Simulation summary

C5H8NO3PS (P21/c, No. 14) by r²SCAN+D3(BJ) -> smallest first-neighbour distance of oxygen 1.002 Å, maximum distance from O to its first-shell neighbors 1.616 Å
SnGeTe4 (P-42c) by r2SCAN (remark: doubtful: it relaxed to a cell whose proportions differ from the given one's by over 8%) -> elastic stiffness constant C33 26.51 GPa, elastic stiffness constant C44 15.73 GPa, Hill-averaged Poisson ratio 0.310, longitudinal wave velocity of the polycrystalline aggregate 2.266 km s⁻¹, aggregate shear-wave velocity V_S 1.188 km s⁻¹, Debye temperature from elastic constants 118.3 K
CuAuSn (I4/mmm, No. 139) by LDA -> volume 17.3 A^3/atom
MnCu3Te2Se2 (Cmm2, No. 35) by LDA -> D(E) averaged from about 0.2 eV below to about 0.2 eV above E_F 0.433 states/eV per atom, spin polarization near the Fermi level 75.03 %, largest atomic spin magnetic moment 2.937 Bohr magnetons
Ag5Pt4Ni (Pmmm, No. 47), with the lattice vectors of Co5Pt4Ni by PBEsol+DMFT -> computed E_gap 0.00 eV
C4H6AuF6N2P (Pa-3, No. 205), -2% [110] uniaxial strain by HISS+SOC (remark: doubtful: the cells may differ in a second way, such as a distortion that only some of them made, so their differences needn't come from the stated change) -> computed E_gap 6.01 eV
KTlO (C2/m) by evGW@r²SCAN -> computed smallest valence-to-conduction band gap at the same k-point 3.096 eV
Cu2CdSiSe2Te2 (Fmm2) by r2SCAN -> reciprocal of the direction-averaged inverse hole effective mass 0.274 mₑ
CsVN2 (Fd-3m, No. 227), +1% [110] uniaxial strain by vdW-DF3-opt1 -> computed smallest valence-to-conduction band gap at the same k-point 0.565 eV
Nb3Cr8Zn (P3m1, No. 156) by r2SCAN (remark: doubtful: it includes the strain energy of another functional's geometry) -> ΔE_f 0.25 eV/atom
Pt2AgSn4 (R-3m, No. 166) by AM05 -> D(E) averaged from about 0.2 eV below to about 0.2 eV above E_F 0.335 states/eV per atom
Rh6CoNiAl8 (I4/mmm, No. 139), +3% (001) biaxial strain by PBEsol -> D(E) averaged from about 0.4 eV below to about 0.4 eV above E_F 0.396 states/eV per atom, strain energy per atom 24.37 meV/atom, avg. in-plane stress (+ = tension) 9.974 GPa
NaNiTi2F11 (C2/m, No. 12) by PBE+U -> ΔE_f -3.36 eV/atom
BaBiO3 (Pm-3m), at 4 GPa by r2SCAN -> D(E) averaged from about 0.2 eV below to about 0.2 eV above E_F 0.147 states/eV per atom
MnIn2S2Se2 (C2, No. 5), moments aligned in the same direction by LDA+U -> largest atomic spin magnetic moment 4.214 Bohr magnetons
Hf2V3Co (R-3m), at 10 GPa by PBEsol -> volume 14.3 A^3/atom
C8H5ClN2O6 (P-1) by rVV10 -> computed E_gap 2.46 eV
VB3 (R-3m), +1.6% uniaxial strain along [1-100], other dimensions held by r2SCAN -> mean nearest-neighbour distance 1.824 Å, smallest first-neighbour distance of boron 1.704 Å, maximum distance from B to its first-shell neighbors 2.144 Å
H8Zn3P2O12 (P21/c) by HSE06 -> ΔE_f -1.58 eV/atom; vs experimental value: H8Zn3P2O12 (α-hopeite, Pnma): formation enthalpy -4102 kJ/mol (298 K)
V2IrRh (Cmmm, No. 65) by r2SCAN -> D(E) averaged from about 0.2 eV below to about 0.2 eV above E_F 0.529 states/eV per atom
HfZrI4Cl2 (C2, No. 5), +2% (001) biaxial strain by LDA (remark: doubtful) -> D(E) averaged from about 0.2 eV below to about 0.2 eV above E_F 0.496 states/eV per atom
Na2InBS4 (I-4, No. 82) by r2SCAN -> ΔE_f -0.95 eV/atom
Pb5Ge6C (P3m1, No. 156), with the lattice vectors of Sn5Ge6C by r2SCAN -> mean nearest-neighbour distance 2.456 Å, average nearest-neighbor distance at the 4-coordinate Pb site 2.743 Å
A15 Zr3Au (Pm-3n, No. 223), -1% (110) biaxial strain by r2SCAN -> volume 20.7 A^3/atom; vs experimental value: unstrained Zr3Au (Pm-3n): volume 20.64 Å³/atom (diffraction)